[r2SCAN] Ga4N2PAs (R3m, no. 160): heat of formation = -0.22 eV per atom
[r2SCAN] ScZnAlO4 (Imma), on the lattice of ScZnGaO4: nearest-neighbor distance averaged over all atoms = 1.979 angstrom, mean bond length between the Al site and its 6 nearest neighbours = 1.970 angstrom
[MACE-MPA-0 (machine-learned potential)] Ti2Zn (P6_3/mmc, no. 194) (remark: without LO-TO splitting): maximum zone-center phonon frequency (no LO-TO splitting) = 223 cm⁻¹
[MACE-MPA-0 (machine-learned potential)] NiAlP (F-43m): lowest zone-centre optic mode frequency (negative when imaginary) = 221.7 cm⁻¹
[LDA] Co2AgAl2 (C2/m, no. 12): magnetic moment = 0.42 μB/atom
[HISS] BP (P-6m2, no. 187): calculated minimum direct band gap = 1.475 eV [experiment: BP (F-43m): smallest direct gap = 4.25 eV (film, photo- and electroreflectance)]
[PBEsol] Ti2Pt (I4/mmm, no. 139): density = 10.40 g/cm³, nearest-neighbor distance averaged over all atoms = 2.705 angstrom, unit cell dimension a = 3.132 angstrom, c = 9.468 angstrom, mean bond length between the Pt site and its 8 nearest neighbours = 2.705 angstrom
[HISS] orthorhombic CsPbBr3: calculated minimum direct band gap = 4.156 eV
[rVV10] ordered Sn2Te2.5S0.5 (C2/m, no. 12): heat of formation = -0.24 eV per atom
[LDA] AgBiSF2 (Cmcm): calculated bandgap = 1.97 eV
[GW (G0W0@r²SCAN)] AgHg2AlTe4 (I-42m), at 1.5 GPa: calculated minimum direct band gap = 1.046 eV
[vdW-DF-C09] Ba3Sc2Cu2O5S2 (I4/mmm, no. 139): harmonic mean of the directional hole effective masses = 1.131 m_e
[r²SCAN+rVV10] Hf2CCd (R3m), on the lattice of Hf2CSn: density of states N(E) averaged over approximately EF ± 0.2 eV = 0.538 states/eV per atom, average band velocity magnitude at EF = 3.936 10⁵ m/s
[RPA@r²SCAN] Sc3Pb (Pm-3m): heat of formation = -0.30 eV per atom
[r2SCAN] RhSn2 (I4/mcm, no. 140), on the lattice of CoSn2: nearest-neighbor distance averaged over all atoms = 2.727 angstrom, mean bond length between the Rh site and its 10 nearest neighbours = 2.728 angstrom
[r2SCAN] Y2CuAgSn (Amm2), at 6 GPa: density of states N(E) averaged over approximately EF ± 0.2 eV = 0.659 states/eV per atom
[SevenNet-l3i5 (machine-learned potential)] ScNbB2 (Amm2, no. 38) (remark: without LO-TO splitting): maximum zone-center phonon frequency (no LO-TO splitting) = 572 cm⁻¹
[PBEsol] Fe2Pd2Al (R-3m, no. 166), on the lattice of Fe2Co2Al: density of states N(E) averaged over approximately EF ± 0.2 eV = 0.852 states/eV per atom, near-EF spin polarization = -50.15 %, largest single-site spin moment (m_max) = 2.160 μ_B
[LDA] YScPt (P4/nmm): heat of formation = -0.92 eV per atom
[r2SCAN] Ti3Cu (P4/mmm): calculated bandgap = 0.00 eV
[r2SCAN] Na2PbHgCl6 (R3, no. 146), +1.5% uniaxial strain along [1-100] (remark: without LO-TO splitting): maximum zone-center phonon frequency (no LO-TO splitting) = 239 cm⁻¹
[vdW-DF3-opt2] Pt2Al (Fm-3m, no. 225): density of states N(E) averaged over approximately EF ± 0.2 eV = 0.317 states/eV per atom, average band velocity magnitude at EF = 9.599 10⁵ m/s
[rVV10] Sr2CdI6 (P-31m, no. 162), at 1.5 GPa: mean atomic volume = 39.3 A^3/atom
[SevenNet-l3i5 (machine-learned potential)] Ti2RhPtSi2 (P-6m2, no. 187) (remark: doubtful: it relaxed to a cell whose proportions differ from the given one's by over 8%): lowest zone-centre optic mode frequency (negative when imaginary) = -123.5 cm⁻¹